Simulation summary

## orthorhombic Mn$_{2}$FeCo (Imm2, no. 44)
DFT-LDA results
orbital moment of the most magnetic element: 0.044 μB

## trigonal Hf$_{2}$ZrS$_{3}$Te$_{3}$ (P3m1, no. 156)
SG4 results
density of states within about 0.2 eV of the Fermi level: 0.275 states/eV per atom

## tetragonal YbFeIn$_{5}$ (P4/mmm, no. 123)
LAK results
remark: not the ground state
volume: 24.9 Å³ per atom

## trigonal Ti$_{2}$SiWC$_{4}$ (P3m1, no. 156)
r2SCAN meta-GGA results
bulk modulus: 201 GPa

## trigonal RuCu$_{3}$Al$_{6}$ (P3m1, no. 156), [1-100]–[0001] shear strain: +1.2%
optB88-vdW results
calculated band gap: 0.00 eV

## cubic Tl$_{2}$AgRhCl$_{6}$ (Fm-3m, no. 225)
ωB97X results
calculated band gap: 7.28 eV

## orthorhombic Rb$_{2}$CuAgHfTe$_{4}$ (C222, no. 21), under 2 GPa pressure
HSE06 hybrid DFT results
longest distance from Te to its first shell of neighbours: 2.796 Å
change in volume: -7.933 %

## Y3Hg2Al7 (R-3m)
PET-MAD-S 1.6 (machine-learned potential) results
remark: without LO-TO splitting
highest zone-center phonon frequency: 371 cm⁻¹

## In3GaAs3P (Cm)
PET-MAD-S 1.6+D3(BJ) (machine-learned potential) results
volume: 25.9 Å³ per atom

## Ru5Pt4Mn (P4/mmm)
MACE-MPA-0 (machine-learned potential) results
remark: not the ground state
shear modulus (Hill average): 142.0 GPa
Young's modulus (Hill average): 363.8 GPa
elastic constant C11: 461.6 GPa
elastic constant C12: 142.4 GPa
elastic constant C13: 218.1 GPa
elastic constant C33: 413.6 GPa

## orthorhombic Tl$_{2}$Ga$_{2}$Se$_{3}$S (Fmm2, no. 42)
LAK results
calculated band gap: 1.19 eV

## ZnTaNi2 (P4/mmm)
mBEEF results
density of states within about 0.2 eV of the Fermi level: 0.577 states/eV per atom
mean Fermi velocity: 4.377 10⁵ m/s

## trigonal Mn$_{2}$Ga$_{2}$S$_{5}$ (P-3m1, no. 164), ferromagnetic
M06-SX results
largest spin moment on one atom: 4.552 μB

## rhombohedral Nb$_{6}$W (R-3, no. 148)
PET-OMAD-S (machine-learned potential) results
volume: 17.2 Å³ per atom

## ZrRuCoGa (F-43m)
DFT-LDA results
volume: 13.9 Å³ per atom

## TaS2 (R-3m)
rev-vdW-DF2 results
volume: 19.3 Å³ per atom
measured: TaS2 (Fmm2): volume = 35.06 Å³/atom (diffraction)

## Ta2FeSi2 (P4/mbm), at 4 GPa
r2SCAN meta-GGA results
volume: 13.9 Å³ per atom

## orthorhombic Mn$_{2}$Fe$_{3}$Ga$_{3}$ (Pmmm, no. 47)
r2SCAN meta-GGA results
net magnetic moment: 1.69 μB per atom

## hexagonal CrIr$_{5}$ (P-62m, no. 189)
RPA@PBEsol results
remark: doubtful: it includes the strain energy of another functional's geometry
formation energy: -0.15 eV per atom

## rhombohedral NbSeSH (R3m, no. 160), uniaxially strained by -1.5% along [11-20]
HSE06+D3 results
lattice constant a: 3.341 Å
lattice constant c: 19.41 Å
density: 5.497 g/cm³
mean distance to the nearest neighbour: 2.217 Å
shortest distance from S to its first shell of neighbours: 2.487 Å
longest distance from S to its first shell of neighbours: 2.564 Å

## 87R-silicon carbide, biaxially strained by +2.4% in the (0001) plane, cell otherwise fixed
GFN1-xTB (tight binding) results
remark: doubtful: the result may have an error that comes from the set-up or the analysis
hole mass (harmonic mean over directions): 0.887 m_e
measured: unstrained SiC (phase not stated): hole mass = 1 m_e

## tetragonal Cr$_{4}$AlGa (P4/nmm, no. 129)
DFT (PBEsol) results
volume: 12.1 Å³ per atom

## rhombohedral CrP$_{2}$Se$_{6}$ (R3, no. 146)
rev-vdW-DF2 results
net magnetic moment: 0.22 μB per atom

## trigonal InAlPBi (P3m1, no. 156)
SCAN+rVV10 results
volume: 27.8 Å³ per atom